Computed values

1. ordered Mg0.75Zn0.25S (space group P-43m, No. 215): CHGNet 0.3.0 (machine-learned potential) mean atomic volume 22 A^3/atom
2. YCd2 (space group Cmcm, No. 63): DFT (PBEsol) mean atomic volume 23 A^3/atom; vs observed: YCd2 (P-3m1): volume = 24.09 Å³/atom (diffraction)
3. ScRh4In3 (space group Pmmm, No. 47), uniaxial strain ∥ [010]: +3%: r2SCAN meta-GGA mean atomic volume 17 A^3/atom
4. Y3B (space group R-3m, No. 166): PET-OMat-S (machine-learned potential) mean atomic volume 27 A^3/atom
5. ZrCoGe (space group Pnma, No. 62), uniaxial strain ∥ [010]: +2%: PET-OMAD-S (machine-learned potential) mean atomic volume 15 A^3/atom
6. ordered Sn0.1875Ge0.75Si0.0625 (space group R3m, No. 160), +1.6% (0001) biaxial strain: DFT (PBEsol) mean atomic volume 25 A^3/atom
7. SrMoPO2 (space group P4/mmm): DFT (PBEsol) mean atomic volume 15 A^3/atom
8. Hf4InC2Bi (space group P-6m2, No. 187): DFT-LDA mean atomic volume 17 A^3/atom
9. CsAuS2O8 (space group P-1, No. 2): HSE06 hybrid DFT mean atomic volume 17 A^3/atom; vs observed: CsAuS2O8 (P21/c): volume = 16.11 Å³/atom (diffraction)
10. ordered InP0.2As0.8 (space group Imm2, No. 44), +2.25% (100) biaxial strain: GFN1-xTB (tight binding) mean atomic volume 28 A^3/atom
11. Sn2Te2Se (space group Cmc21, No. 36), uniaxial strain ∥ [100]: -1.5%: DFT (PBEsol) mean atomic volume 29 A^3/atom
12. Fr3CuAg2P2 (space group C2/m): HSE06 hybrid DFT mean atomic volume 33 A^3/atom
13. PdPt2Sb2 (space group R-3m, No. 166), uniaxial strain ∥ [11-20]: +1%: SG4 mean atomic volume 19 A^3/atom
14. CaAu2GeS2Se2 (space group C2, No. 5), -2.4% (100) biaxial strain: HSE06+D3 mean atomic volume 25 A^3/atom
15. Ta2SnS4Se2 (space group P3m1, No. 156), -1.2% (0001) biaxial strain: r2SCAN+D3(BJ) mean atomic volume 21 A^3/atom
16. ordered In0.25Ga0.75P (space group P3m1, No. 156), -1% (10-10) biaxial strain: GFN1-xTB (tight binding) mean atomic volume 23 A^3/atom
17. La5As4Bi (space group I4/mmm, No. 139), uniaxial strain ∥ [110]: -3%: DFT (PBEsol) mean atomic volume 29 A^3/atom
18. Hg2Pb3S3Se2 (space group Imm2, No. 44): PET-OMat-S (machine-learned potential) mean atomic volume 26 A^3/atom
19. A15 Zr3Au (space group Pm-3n), -1.5% biaxial strain in the (111) plane: r2SCAN meta-GGA mean atomic volume 21 A^3/atom; vs observed: unstrained Zr3Au (Pm-3n): volume = 20.64 Å³/atom (diffraction)
20. Hg3SeTe2 (space group I-4m2, No. 119): DFT (PBEsol) mean atomic volume 33 A^3/atom
21. Li2Sn2Se3 (space group C2/m): optB88-vdW mean atomic volume 25 A^3/atom
22. Ti2Cu2Co2ZnAl (space group P-4m2, No. 115): r2SCAN+rVV10 mean atomic volume 13 A^3/atom
23. Rh2AgCu3 (space group P4/mmm, No. 123): PET-OMat-S (machine-learned potential) mean atomic volume 14 A^3/atom
24. cesium hydride (CsH) (space group Pm-3m, No. 221), +1% (111) biaxial strain: PET-OMAD-S (machine-learned potential) mean atomic volume 26 A^3/atom; vs observed: unstrained CsH (Fm-3m): volume = 32.40 Å³/atom (diffraction)
25. Ag2InBiI6 (space group R3, No. 146): HSE06 hybrid DFT mean atomic volume 43 A^3/atom
26. Ti2Pd2SiGe (space group P21/m), at 8 GPa: r2SCAN meta-GGA mean atomic volume 14 A^3/atom
27. Mg4Nb2O9 (space group P3, No. 143): r2SCAN meta-GGA mean atomic volume 11 A^3/atom; vs observed: Mg4Nb2O9 (P-3c1): volume = 10.79 Å³/atom (diffraction)
28. K5AgO2Se (space group P4/mmm, No. 123): r2SCAN meta-GGA mean atomic volume 28 A^3/atom
29. Ti2CrIr2CuGa2 (space group P-4m2, No. 115), P-4m2 site ordering, fraction of unlike pairs = 67%: r2SCAN meta-GGA mean atomic volume 14 A^3/atom
30. B2 VRu (space group Pm-3m, No. 221), uniaxial strain ∥ [111]: +2.4%: mBEEF mean atomic volume 13 A^3/atom; vs observed: unstrained VRu (Pm-3m): volume = 13.37 Å³/atom (diffraction)
31. Sn3Sb4 (space group P-43m, No. 215), at 2 gigapascals: MACE-MPA-0 (machine-learned potential) mean atomic volume 33 A^3/atom
32. Hf2CoPd9 (space group P4/mmm, No. 123): DFT (PBEsol) mean atomic volume 15 A^3/atom